DFT results

| crystal | symmetry | method | resistivity ρ at 300 K [μΩ-cm] | experimental value |
|---|---|---|---|---|
| C15 CaPd2 | Fd-3m | PBEsol | 18 | - |
| NaAuZn | P4/nmm | PBEsol | 18 | - |
| Na2PtP | R3m | r2SCAN | 31 | - |
| β-Ta2H | C222 | r2SCAN | 12 | - |
| CaPtGe | I4_1md | PBEsol | 84 | - |
| YThSbTe | P4/mmm | r2SCAN | 33 | - |
| RbCo2As2 | I4/mmm | r2SCAN | 23 | - |
| K2SrCu | P-3m1 | r2SCAN | 7 | - |
| Sc2AsTe | P63/mmc | r2SCAN | 26 | - |
| Pd3In | Pmma | PBEsol | 7 | - |
| BaPd2As2 | P4/mmm | r2SCAN | 28 | - |
| B33 HfPt | - | r2SCAN | 20 | - |
| ScRhH3 | Cmcm | PBEsol | 9 | - |
| LiNiAl2 | Fm-3m | PBEsol | 5 | - |
| K2Ti5C3O4 | R-3m | r2SCAN | 27 | - |
| B2 RuAl | Pm-3m | PBEsol | 7 | resistivity 14.3 μΩ cm (polycrystal, 300 K, van der Pauw) |
| RbY2H6 | I4/mmm | r2SCAN | 40 | - |
| PbTh2ON | I-4m2 | r2SCAN | 43 | - |
| V4AlGeC2 | P-6m2 | PBEsol | 16 | - |
| KRh2Sb2 | I4/mmm | r2SCAN | 32 | - |
| InNbS2 | P-6m2 | PBEsol | 56 | - |
| Ru2B3 | P6_3/mmc | r2SCAN | 5 | - |
| NbBe | Cmcm | PBEsol | 29 | - |
| NaPtH3 | Pm-3m | r2SCAN | 1 | - |
| ε-titanium monoxide | - | PBEsol | 24 | TiO (NaCl type, Fm-3m): resistivity 300 μΩ cm (300 K) |
| rock-salt YP | Fm-3m | r2SCAN | 35 | - |
| HfNbN2 | P6_3/mmc | PBEsol | 45 | - |
| NaBa2O | Cmme | PBEsol | 29 | - |
| ScZr2NbC4 | I4/mmm | r2SCAN | 37 | - |
| 1T-silicon ditelluride | P-3m1 | PBEsol | 63 | - |
| LiPdH | P4/mmm | r2SCAN | 4 | - |
| HfBCl | P-3m1 | r2SCAN | 31 | - |